Calculated properties

1. (0001) Ni2Cu49Ge6 surface (R-3, no. 148): r²SCAN (remark: on (0001), next to Cu) DFT-r2SCAN reaction barrier for H2O dissociation from the adsorbed molecular precursor 1.21 eV, r²SCAN barrier height Eb for dissociative chemisorption of gaseous H2O 0.92 eV, r2SCAN energy of H2O fragments coadsorbed on neighboring sites -0.43 eV, r2SCAN transition-state energy for H2O dissociation 0.92 eV
2. K2O2 (Cmce, no. 64): HSE calculated smallest direct gap 4.25 eV
3. Li3Ga5N6 (R3m), (11-20) surface: r²SCAN surface energy σ 1.8 J m⁻²
4. (10-12) AlB2-type MgB2 surface: GGA-PBEsol surface energy σ 2.1 J m⁻²
5. SbSiSe (Pnna): r²SCAN+rVV10 ΔEf -0.2 eV/atom
6. Li3Ti8B18 (P-6m2): r²SCAN+rVV10 V/N 9 Å³ per atom
7. Ti8C7 (P-1): r²SCAN V/N 11 Å³ per atom
8. Sr2Mg2Sb2Te (R-3m): r²SCAN+rVV10 ΔEf -1.2 eV/atom
9. RbLiO (P21/m): HSE V/N 18 Å³ per atom [measured: RbLiO (Pnma): volume 17.11 Å³/atom (diffraction)]
10. MgZnAl2GeTe3 (Pmc2_1, no. 26): HSE calculated smallest direct gap 1.97 eV, ρ_calc 4.30 g/cc, energy relative to the most stable decomposition products 20 meV atom⁻¹
11. Co7Ge2 (P2_1/m, no. 11): r²SCAN ρ_calc 9.16 g/cc, energy relative to the most stable decomposition products 83 meV atom⁻¹, crystal binding energy relative to isolated atoms 4.50 eV/atom, density of states at the Fermi energy 0.73 per eV per atom
12. Ti3P-type Ta3Si, dilute Cr impurity: GGA-PBEsol Cr solution energy E_sol 0.89 eV, solution enthalpy ΔH_sol of Cr at the solid solubility limit 1.11 eV, Cr solute misfit volume ΔV -5.6 Å3, binding energy between a vacancy and a solute Cr atom 0.36 eV
13. Na2(BH4)Cl (P-3m1, no. 164): HSE calculated energy band gap 6.7 eV
14. (110) W5Ge3 surface (I4/mcm, no. 140): r²SCAN work function 4.7 eV
15. RbCdSF (P6_3mc, no. 186): r²SCAN+rVV10 bulk modulus B 37 GPa
16. NbMoBC (Cmcm): r²SCAN ρ_calc 8.13 g/cc, energy relative to the most stable decomposition products -47 meV atom⁻¹, crystal binding energy relative to isolated atoms 7.10 eV/atom, density of states at the Fermi energy 0.29 per eV per atom